Simulation summary

| Crystal | Symmetry | Method | Result | measured |
|---|---|---|---|---|
| ScWN3 | R3c | r²SCAN | density ρ 7.781 g/cm³; average nearest-neighbour interatomic distance 1.933 Å; lattice parameter a 5.318 Å; c 14.16 Å; ⟨d⟩ from the Sc site to its 6 NNs 2.227 Å | - |
| intermetallic MoZn4 | Im-3m | r²SCAN | density ρ 5.729 g/cm³; average nearest-neighbour interatomic distance 2.562 Å; lattice parameter a 5.918 Å; ⟨d⟩ from the Zn site to its 2 NNs 2.562 Å | - |
| RbZn4P2Bi | R-3m | r²SCAN | density ρ 5.468 g/cm³; average nearest-neighbour interatomic distance 2.565 Å; lattice parameter a 4.144 Å; c 37.85 Å; mean distance between the Zn site and its first-shell neighbors 2.399 Å | - |
| Mo3C | Immm | r²SCAN | density ρ 9.363 g/cm³; average nearest-neighbour interatomic distance 2.096 Å; lattice parameter a 2.904 Å; b-axis length 4.280 Å; c 8.557 Å; ⟨d⟩ from the Mo site to its 2 NNs 2.101 Å | - |
| Eu3InO | Pm-3m | PBEsol | density ρ 8.114 g/cm³; average nearest-neighbour interatomic distance 2.671 Å; lattice parameter a 4.933 Å; ⟨d⟩ from the Eu site to its 2 NNs 2.467 Å | a = 5.128 Å (single crystal, single-crystal X-ray diffraction) |
| Cs2Ga2Bi2O | C2/m | HSE06 | density ρ 6.080 g/cm³; average nearest-neighbour interatomic distance 2.565 Å; lattice parameter a 13.13 Å; b-axis length 4.559 Å; c 8.962 Å; conventional unit cell angle β 121.3 deg | - |
| K2SCl6 | Fm-3m | PBEsol | density ρ 2.391 g/cm³; average nearest-neighbour interatomic distance 2.553 Å; lattice parameter a 9.645 Å; ⟨d⟩ from the K site to its 12 NNs 3.412 Å | - |
| intermetallic Mo3CuAl4 | P4/mmm | r²SCAN | density ρ 6.540 g/cm³; average nearest-neighbour interatomic distance 2.705 Å; lattice parameter a 3.839 Å; c 7.912 Å; ⟨d⟩ from the Mo site to its 8 NNs 2.743 Å | - |
| tungsten nitride W3N2 | R-3m | r²SCAN | density ρ 17.06 g/cm³; average nearest-neighbour interatomic distance 2.163 Å; lattice parameter a 2.839 Å; c 24.25 Å; mean distance between the W site and its first-shell neighbors 2.181 Å | - |
| molybdenum indium oxide MoInO4 | I41md | r²SCAN | density ρ 6.328 g/cm³; average nearest-neighbour interatomic distance 1.970 Å; lattice parameter a 6.709 Å; c 6.407 Å; average distance from In to its 6 nearest neighbors 2.153 Å | - |
| Ba3GeO | Imma | r²SCAN | density ρ 5.362 g/cm³; average nearest-neighbour interatomic distance 2.838 Å; lattice parameter a 7.578 Å; b-axis length 10.80 Å; c 7.579 Å; ⟨d⟩ from the Ge site to its 5 NNs 3.419 Å | - |
| RhAsSe | P213 | HSE06 | density ρ 8.175 g/cm³; average nearest-neighbour interatomic distance 2.428 Å; lattice parameter a 5.931 Å; average distance from As to its 4 nearest neighbors 2.442 Å | RhAsSe (pyrite-type derivative): density = 8.16 g/cm³ (298 K, X-ray density) |